DFT results

revM06 predicts that rhombohedral K₂InSbI₆ [R3] has a calculated energy gap of 2.74 eV.

HSE12s+SOC predicts that hexagonal YRu₂Zn₃ intermetallic [P6/mmm] has a calculated energy gap of 0.00 eV.

HSE06 hybrid DFT predicts that monoclinic Sc₄BiTeSeS [P2/m] has a calculated energy gap of 0.00 eV.

HSE06 hybrid DFT gives hexagonal LaFe₂Sn intermetallic [P6₃/mmc] (on the lattice of LaFe2Ge) a calculated energy gap of 0.00 eV.

HSE06 hybrid DFT gives monoclinic In₈P₃Sb₅ [Cm] (Cm order with 54% unlike pairs) a calculated energy gap of 0.32 eV.

HSE06 hybrid DFT gives rhombohedral Rb₃K₂CuAsP [R3̄m] (R-3m order with 0% unlike pairs) a calculated energy gap of 1.43 eV.

HSE06 hybrid DFT predicts that monoclinic YLuMg₂P₂O₂ [P2/m] has a calculated energy gap of 2.74 eV.

PBE0@PBE gives orthorhombic GaBN₂ [Pmma] a calculated energy gap of 4.39 eV.

mBJ predicts that monoclinic K₂Fe₂AlGaH₁₂ [C2] (-1.5% biaxial strain in the (001) plane) has a calculated energy gap of 3.14 eV.

AM05 predicts that tetragonal iron titanium silicide Fe₄TiSi₃ [P4/mmm] (-1% biaxial strain in the (001) plane) has a calculated energy gap of 0.00 eV.

HSEsol predicts that trigonal chromium niobium hafnium nitride Cr₃NbHf₂N₆ [P3m1] has a calculated energy gap of 0.00 eV.

r2SCAN meta-GGA gives tetragonal Zr₈CoPd₃ intermetallic [P4/mmm] (on the lattice of Ti8CoPd3) a calculated energy gap of 0.00 eV.

DFT-LDA predicts that monoclinic rubidium cobalt oxide RbCo₃O₆ [C2/m] has a calculated energy gap of 0.00 eV.

evGW0@r2SCAN gives SiSn [F-43m] (+1.5% biaxial strain in the (111) plane, other dimensions held) a calculated energy gap of 0.83 eV.

DFT (PBEsol) predicts that tetragonal gold silver antimonide Au₂AgSb [P4/mmm] (on the lattice of Pd2AgSb) has a calculated energy gap of 0.00 eV.

HSE06 hybrid DFT predicts that In3Ga3NP4As [P1] (-0.75% biaxial strain in the (010) plane) has a calculated energy gap of 1.09 eV.

HSE06 hybrid DFT gives orthorhombic Cs₂AuBi intermetallic [Cmcm] (-3% biaxial strain in the (100) plane) a calculated energy gap of 1.48 eV.

DFT (PBEsol) gives La2SnN2Se2 [I4/mmm] a calculated energy gap of 0.37 eV.

DD-r2SCANH predicts that triclinic C₈H₁₆N₂O₈S₂ [P1̄] has a calculated energy gap of 6.85 eV.

DFT-LDA gives orthorhombic magnesium cadmium oxide MgCd₃O₄ [Cmmm] (Immm order) a calculated energy gap of 0.00 eV.

HSE06 hybrid DFT gives monoclinic tin molybdenum telluride SnMoTe₄ [Cm] a calculated energy gap of 0.00 eV.

DFT (PBEsol) gives rhombohedral hafnium aluminum carbide HfAl₄C₅ [R3̄m] (on the lattice of HfTi4C5) a calculated energy gap of 0.00 eV.

HSE06 hybrid DFT gives monoclinic ruthenium selenide RuSe₄ [C2/m] (+3% biaxial strain in the (001) plane, other dimensions held) a calculated energy gap of 0.00 eV.

TASK gives orthorhombic GeO₂ [Ama2] a calculated energy gap of 5.70 eV. As measured, GeO2 (rutile, P42/mnm) has a band gap of 4.68 eV.

HSE06+D3(BJ) predicts that 1T-ZrTe2 [P-3m1] (+3.6% shear strain between [11-20] and [1-100]) has a calculated energy gap of 0.00 eV.

v2-sregTM gives cubic TaCoNiGa intermetallic [F4̄3m] (on the lattice of TaCoNiAl) a calculated energy gap of 0.00 eV.

HSE06 hybrid DFT predicts that orthorhombic GeSi₆C₇ [Imm2] has a calculated energy gap of 2.15 eV.

HSE06 hybrid DFT gives chalcopyrite MgSiP₂ (-1.5% uniaxial strain along [110]) a calculated energy gap of 2.07 eV. Experiment gives unstrained MgSiP2 (chalcopyrite, I-42d) a band gap of 2.34 eV (UV-vis-NIR transmittance).

DFT (PBEsol) predicts that monoclinic Ta₃Ir₂PdGaAlIn [Pm] has a calculated energy gap of 0.00 eV.

SG4 gives tetragonal barium platinum antimonide BaPt₂Sb₂ [I4/mmm] a calculated energy gap of 0.00 eV. Experiment gives BaPt2Sb2 (CaBe2Ge2 type, P4/nmm) a band gap of 0 eV (a metal, no gap).

DFT (PBEsol) gives orthorhombic molybdenum platinum boride Mo₃PtB₄ [Pmmm] a calculated energy gap of 0.00 eV.

MS-PBEl predicts that hexagonal Au₂Pb₃ intermetallic [P6₃/mmc] (+1% biaxial strain in the (0001) plane) has a calculated energy gap of 0.00 eV.